Simulation summary

Crystal & Space group & Case & Method & Remark & Result & experimental value \\
\hline
Ga2AlInO6 & R3 & Cd substituting for Ga (site 2 of 2), 1 in 8 & PET-OMat-S (machine-learned potential) & - & energy of substitution 2.81 eV & - \\
ZrO$_2$ (zirconium dioxide) & - & film, in (010) orientation,, film thickness ~10 Å & HSE06@PBE & - & EA 3.18 eV & - \\
zinc-blende AlP & F-43m & - & GGA-PBE & - & length of lattice vector a 5.508 Å; D$_{calc}$ 2.304 g/cm3; average nearest-neighbor distance ⟨d$_{NN}$⟩ 2.385 Å; shortest nearest-neighbor distance 2.385 Å & a = 5.467 Å, density 2.42 g/cm³ (zincblende, 298 K) \\
H2NiO2 & P-3m1 & sheet, 1 layer & LDA & - & EA 1.15 eV & - \\
NbSi$_3$C$_4$ & P3m1, #156 & neutral C vacancy (site 2 of 4), 32 atoms per supercell & r²SCAN & - & DOS within ~0.4 eV of E$_F$ 0.302 states/eV per atom & - \\
epsilon-tricopper antimonide(100) surface & Pmmn, #59 & 4.3 Å slab & GGA-PBE & - & DOS within ~0.2 eV of E$_F$ 0.272 states/eV per atom & - \\
TaC & F-43m & (110) surface, 6.8 Å film & PET-OMAD-S (machine-learned potential) & - & surface energy γ 2.51 J/m² & TaC (phase not stated): mean surface energy 1.29 J/m² (1373 K) \\
3C-elemental silver & - & - & RPBE+D3 & - & DOS within ~0.2 eV of E$_F$ 0.274 states/eV per atom; mean carrier speed at the Fermi energy 13.96 10⁵ m/s & - \\
3R-MoSe2 & R3m & - & PW91 & - & computed lowest direct bandgap 1.541 eV & MoSe2 (P63/mmc): smallest direct gap 1.54 eV (spectroscopic ellipsometry) \\
α-quartz GeO2 & P3221 & (0001) surface, 5.7 Å film & LDA & - & EA 6.74 eV & - \\
In5AlGa2Te8 & C2 & - & r²SCAN & doubtful: the cell and its end members may not have kept one structure & In$_5$Ga$_3$Te$_8$–In$_5$Al$_3$Te$_8$ mixing energy (C2 endmembers as reference) 34.59 meV per atom & - \\
TiGeO$_4$ & Cmmm, #65 & - & GGA-PBEsol & - & length of lattice vector a 6.405 Å; unit cell dimension b 6.431 Å; c-axis length 2.893 Å; D$_{calc}$ 5.142 g/cm3; average nearest-neighbor distance ⟨d$_{NN}$⟩ 1.913 Å; shortest nearest-neighbor distance 1.898 Å & - \\